Simulation summary

With PBEsol, we obtain for La2Ni2GaAs (space group P-6m2) an electron-phonon resistivity at 300 K of 82 uOhm cm.
Calculations on Ag4Zr2Se3S3 (space group Cm) with PET-OMat-S+D3(BJ) (machine-learned potential) yield an average volume per atom of 21 Å³/atom.
With PBEsol, we obtain for Ca$_{2}$Mg$_{3}$Ag (space group R$\bar{3}$m) (remark: doubtful) an electronic DOS in a window of about ±0.2 eV centered on the Fermi energy of 0.678 states/eV per atom.
Calculations on HfTi3Ge2C6 (space group P3m1) (on the lattice of HfTi3Si2C6) with r2SCAN yield a calculated E$_{g}$ of 1.1 eV.
Calculations on chalcostibite CuSbS$_{2}$ (-0.5% biaxial strain in the (001) plane) with r2SCAN0 yield a calculated E$_{g}$ of 2.5 eV. In the lab, CuSbS2 (Pnma) shows a band gap of 1.5 eV (direct, p-type).
With PBEsol, we obtain for WRu$_{3}$ (space group P6$_{3}$/mmc) a formation enthalpy of -0.1 eV per atom.
Calculations on Mg3RhAg2 (space group P4/mmm) with PBEsol yield an electron-phonon resistivity at 300 K of 5 uOhm cm.
Calculations on chalcopyrite ZnSnN$_{2}$ (space group I$\bar{4}$2d) (+1% biaxial strain in the (001) plane) with PBEsol yield a lowest optical phonon frequency at Γ (imaginary shown as negative) of 138.5 cm⁻¹.
With r2SCAN+rVV10, we obtain for AgGaTe2 (space group P3m1) a lowest optical phonon frequency at Γ (imaginary shown as negative) of -40.80 cm⁻¹.
With PBEsol, we obtain for ScNaTe$_{2}$ (space group R3m) (remark: without LO-TO splitting) a highest phonon wavenumber at q = 0 (without LO–TO splitting) of 252 cm⁻¹.
With HSE06, we obtain for ordered Mg$_{0.25}$Cd$_{0.75}$Se$_{0.25}$Te$_{0.75}$ (space group R3m) a lattice constant a of 4.540 Å, a cell length c of 44.51 Å, a calculated density of 5.162 g/cm^3, an average nearest-neighbour interatomic distance of 2.760 Å, a shortest Cd nearest-neighbour distance of 2.668 Å and a largest Cd–ligand distance in the first coordination shell of 2.838 Å.
With HISS, we obtain for hexagonal Gd$_{2}$O$_{3}$ (-3.6% biaxial strain in the (10-10) plane, other dimensions held) (remark: doubtful: the k-points may have missed a band edge, or a crossing of bands) a calculated E$_{g}$ of 6.3 eV. Experimentally, unstrained Gd2O3 (Ia-3) has a band gap of 5.4 eV (at an unstated temperature).